Simulation summary

Q: What does revPBE+D3 give for ZnO (remark: without LO-TO splitting)?
A: The highest-frequency Γ mode without LO–TO splitting is 527 cm-1.
In the lab, it shows a highest zone-centre phonon of 552 cm⁻¹ (the silent B1 mode, at 10 K, by inelastic neutron scattering, on a single crystal).

Q: What does r²SCAN+rVV10 give for rock-salt KF?
A: The frequency of the q = 0 transverse optical mode is 204 cm-1.
In the lab, it shows a zone-centre TO phonon of 191 cm⁻¹ (table mostly at 300 K).

Task: estimate the RPBE result for rock-salt TmAs (remark: 4f levels left out).
Answer: calculated band gap 0.00 eV

Q: What does r²SCANh give for TlTiO(PO₄) (space group Pna2₁, no. 33)?
A: The ion-clamped dielectric constant is 4.00.

Q: What does BEEF-vdW give for MnB4 (space group P21/c)?
A: The a-axis lattice constant is 5.446 Å, the lattice constant b is 5.359 Å, the unit cell dimension c is 5.477 Å and the angle β between lattice vectors a and c is 114.91 degrees.
In the lab, it shows a = 5.896, b = 5.367, c = 5.503 Å (monoclinic, P2_1/c setting, powder XRD, on the paper's own axes).

Q: What does optB88-vdW give for MgNi₃C (space group Pm-3m, no. 221)?
A: The magnetic moment per atom is 0.00 Bohr magnetons per atom.

Q: What does vdW-DF-cx give for weissbergite (TlSbS₂) (space group P-1, no. 2)?
A: The a-axis lattice constant is 6.075 Å, the lattice constant b is 6.283 Å, the unit cell dimension c is 11.739 Å, the α is 102.31 degrees, the angle β between lattice vectors a and c is 97.55 degrees and the unit cell angle ∠(a, b) is 104.70 degrees.
Measurements on it find a = 6.123, b = 6.293, c = 11.838 Å (on the paper's own axes).

Q: What does BEEF-vdW give for K2Hg(CN)4 (space group Fd-3m)?
A: The a-axis lattice constant is 13.085 Å.
When K2Hg(CN)4 (Fd-3m) is measured, a = 12.79 Å (H1_1 (spinel type), diffraction).